Simulation summary

## ilmenite-type MnGeO3 in R-3, +1% [0001] uniaxial strain
PBEsol results
mean atomic volume: 11 Å^3/atom
lab value: unstrained MnGeO3 (Pbca): volume 12.07 Å³/atom (diffraction)

## Ag2 Li2 Nb1 O12 Ta3 in R3
PBEsol results
formation energy from the elements: -2.4 eV atom⁻¹

## Hg3 Mg1 Te5 Zn1 in Cm
PBEsol results
density ρ: 6.693 g/cc
average nearest-neighbor distance ⟨dNN⟩: 2.736 angstrom
a-axis lattice constant: 14.99 angstrom
b lattice parameter: 4.542 angstrom
unit-cell edge length c: 11.11 angstrom
angle between the a and c axes of the conventional cell: 119.3 degrees

## Hf1 Mo2 Ti1 W2 in Imm2
PBEsol results
electronic DOS in a window of about ±0.2 eV centered on the Fermi energy: 0.489 states/eV per atom

## Hf1 S2, 2D form, in-plane uniaxial ε = +3%, ⊥ shortest lattice translation
r²SCAN+rVV10 results
VBM depth below vacuum: 6.7 eV

## ordered PbSe0.25Te0.75 in R-3m, -3% [11-20] uniaxial strain
PBE results
unit-cell edge length c: 45.39 angstrom
density ρ: 7.995 g/cc
average nearest-neighbor distance ⟨dNN⟩: 3.199 angstrom
shortest Pb nearest-neighbour distance: 3.113 angstrom
longest Pb bond length in the first coordination shell: 3.271 angstrom
average transverse strain: 0.952 %

## LaPdRuSn2 in I-4m2, +1.6% uniaxial strain along [001], other dimensions held
PBEsol results
electronic DOS in a window of about ±0.2 eV centered on the Fermi energy: 0.616 states/eV per atom
elastic strain energy: 2.477 meV per atom
uniaxial stress (tension positive): 2.341 GPa

## Co1 F12 K4 Ni3 in Im-3m
PBE+U results
magnetic moment: 0.1 μ_B/atom

## Ag1 Au2 in Immm, (001) biaxial strain, ε = -3%
EAM (force field) results
mean atomic volume: 17 Å^3/atom

## Cl3 I3 Rb2 Te1 in R3m, at the lattice parameters of Cs2TeCl3I3
LDA results
direction-averaged hole mass mh (harmonic mean): 1.002 m0

## γ-GaSe in R3m, (0001) biaxial strain, ε = +1%
PBE+D3(BJ) results
calculated Eg (direct): 0.544 eV
lab value: unstrained GaSe (R3m): band gap 2.0 eV

## S3 Si2 Te3 Zn2 in C2/m
PBE results
a-axis lattice constant: 19.37 angstrom
b lattice parameter: 3.735 angstrom
unit-cell edge length c: 6.639 angstrom
density ρ: 4.848 g/cc
average nearest-neighbor distance ⟨dNN⟩: 2.442 angstrom
angle between the a and c axes of the conventional cell: 108.2 degrees

## Co2 Mn1 Ni1 in Pmma, +2% [010] uniaxial strain
TPSS results
electronic DOS in a window of about ±0.2 eV centered on the Fermi energy: 1.131 states/eV per atom
spin polarization around the Fermi energy: -28.01 %
largest local spin magnetic moment μ_spin: 3.115 μ_B

## Al2 Ga1 N3 in P3m1, (0001) biaxial strain, ε = +3%
PBE+D3(BJ) results
mean atomic volume: 12 Å^3/atom

## ordered W0.5Mo0.5S2 in Pmma, under 4 GPa
MACE-MPA-0+D3(BJ) (machine-learned potential) results
mean atomic volume: 17 Å^3/atom

## Ge1 Mg2 O6 Si1 in R3, (0001) biaxial strain, ε = -2%
SevenNet-0 (machine-learned potential) results
elastic strain energy: 11.30 meV per atom
direction-averaged in-plane stress σip (positive for tension): -9.691 GPa